Calculated properties

crystal & space group & case & method & remark & result & observed \\
\hline
MgGaAlSe4 & I-4 & - & r2SCAN+D4 & - & cell volume per atom 25.2 Å3/atom & - \\
AgCu$_{2}$Ga & F$\bar{4}$3m & - & DFT-PBEsol & - & minimum optical phonon frequency ω$_{min}$ at the Γ point (imaginary modes negative) 130.1 cm⁻¹ & - \\
A15 V$_{3}$Rh & - & - & SevenNet-0 (machine-learned potential) & - & cell volume per atom 13.6 Å3/atom & volume 13.54 Å³/atom (diffraction) \\
MgCu2-type ZrV$_{2}$ & - & - & DFT-r2SCAN & - & D(E) averaged from about 0.2 eV below to about 0.2 eV above E$_{F}$ 2.045 states/eV per atom & - \\
hcp Hf & P63/mmc & +1.5% biaxial strain in the (10-10) plane & DFT-PBEsol & - & length of lattice vector c 5.064 Å; density ρ 13.51 g/cc; mean nearest-neighbour distance 3.121 Å; shortest center-to-vertex distance in the Hf coordination polyhedron 3.121 Å; distance from Hf to its farthest first-shell neighbor 3.204 Å; ε$_{zz}$ (z normal to the (10$\bar{1}$0) plane) -1.056 % & unstrained Hf (hcp, P63/mmc): a = 3.19, c = 5.05 Å, density 13.3 g/cm³ (298 K) \\
In$_{2}$ScGaO$_{6}$ & P$\bar{6}$m2 & - & DFT-PBEsol & - & heat of formation -2.17 eV/atom & - \\
Fe$_{14}$CoNi & Cmmm & (001) biaxial strain, ε$_{∥}$ = +2%, ε$_{⊥}$ = 0 & EAM (force field) & - & strain energy 11.17 meV atom⁻¹; avg. in-plane stress (+ = tension) 7.286 GPa & - \\
LiPbAlBi$_{2}$ & Pmmm & (001) biaxial strain, ε$_{∥}$ = +3.6%, ε$_{⊥}$ = 0 & DFT (LDA) & - & strain energy 12.96 meV atom⁻¹; avg. in-plane stress (+ = tension) 1.772 GPa & - \\
Fe$_{4}$Co$_{3}$Pd & Im$\bar{3}$m & ε_[111] = +3%, uniaxial & DFT (LDA) & - & cell volume per atom 11.4 Å3/atom & - \\
WSeTe & - & two-dimensional (2D) nanosheet, uniaxial strain of +6% parallel to the shortest primitive vector, no Poisson relaxation & vdW-DF2 & doubtful & D(E) averaged from about 0.2 eV below to about 0.2 eV above E$_{F}$ 0.184 states/eV per atom & - \\
CdHgPBr & Pmm2 & P = 2 GPa & DFT-PBEsol & - & a 4.385 Å; b-axis lattice constant 4.442 Å; length of lattice vector c 5.678 Å; density ρ 6.364 g/cc; mean nearest-neighbour distance 2.507 Å; shortest center-to-vertex distance in the Cd coordination polyhedron 2.467 Å & - \\
boron nitride & P6$_{3}$/mmc & (0001)-plane biaxial strain: +0.5% & DFT (LDA) & - & cell volume per atom 8.7 Å3/atom & unstrained BN (P63/mmc): volume 9.04 Å³/atom (diffraction) \\
hcp scandium & - & - & DFT-PBEsol & - & elastic modulus C$_{33}$ 106.1 GPa; elastic modulus C$_{44}$ 32.36 GPa; Poisson's ratio ν$_{H}$ in the Hill approximation 0.250; longitudinal wave speed c$_{L}$ in a polycrystal 5.720 km s⁻¹; v$_{t}$ (polycrystal) 3.302 km s⁻¹; elastic-constant Debye temperature T$_{D}$ 380.3 K & C33 107 GPa (hexagonal, single crystal, 298 K), C44 27.7 GPa (single crystal), Poisson's ratio 0.279 (polycrystal, 295 K), longitudinal speed of sound 5.57 km/s (polycrystal, transducer transit time), transverse speed of sound 3.07 km/s (polycrystal, transducer transit time), Debye temperature 346.7 K (calorimetric, high-purity, electrotransport refined, from 1-20 K data) \\
Ag & Im-3m & - & DFT-PBE & - & density ρ 9.990 g/cc; mean nearest-neighbour distance 2.856 Å; a 3.298 Å; Ag-site bond length averaged over the 8 nearest neighbours 2.856 Å & Ag (Fm-3m): density 10.49 g/cm³ (at STP) \\
InGaAlP$_{3}$ & Imm2 & (001) biaxial strain, ε$_{∥}$ = +3%, ε$_{⊥}$ = 0 & PBE+D3(BJ) & - & average electron effective mass 0.09 m_0 & - \\
SmPd₂Ga₂ intermetallic & I4/mmm & - & DFT-PBE & - & net spin moment 1.20 Bohr magnetons per atom & - \\
MoSSe & P3m1 & - & DFT (LDA) & - & minimum optical phonon frequency ω$_{min}$ at the Γ point (imaginary modes negative) 163.7 cm⁻¹ & - \\
TaVO$_{5}$ & Cmcm & P = 2 GPa & DFT-r2SCAN & - & cell volume per atom 15.4 Å3/atom & TaVO5 (Pnma) at ambient pressure: volume 16.19 Å³/atom (diffraction) \\
PbWS$_{2}$Te$_{2}$ & P3m1 & - & DFT-PBE & doubtful: it includes the strain energy of another functional's geometry & heat of formation -0.17 eV/atom & - \\
ZrSnSe$_{4}$ & Cmmm & - & DFT-r2SCAN & - & heat of formation -0.83 eV/atom & - \\
lead(II) oxide & Pmn2$_{1}$ & (010)-plane biaxial strain: -1.6% & rev-vdW-DF2 & - & a 3.472 Å; b-axis lattice constant 6.127 Å; length of lattice vector c 3.514 Å; density ρ 9.917 g/cc; mean nearest-neighbour distance 2.253 Å; shortest center-to-vertex distance in the Pb coordination polyhedron 2.253 Å & unstrained PbO (red, P4/nmm): density 9350 kg/m³, or 9.35 g/cm³ (298 K) \\
InGaSTe & Pm & (001)-plane biaxial strain: +2.4% & DFT-PBE & - & cell volume per atom 31.9 Å3/atom & - \\
CaF2-type nickel disilicide & - & - & LAK & - & cell volume per atom 13.3 Å3/atom & volume 13.17 Å³/atom (diffraction) \\
TiMo & R$\bar{3}$m & - & PET-OMat-S (machine-learned potential) & - & heat of formation 0.18 eV/atom & - \\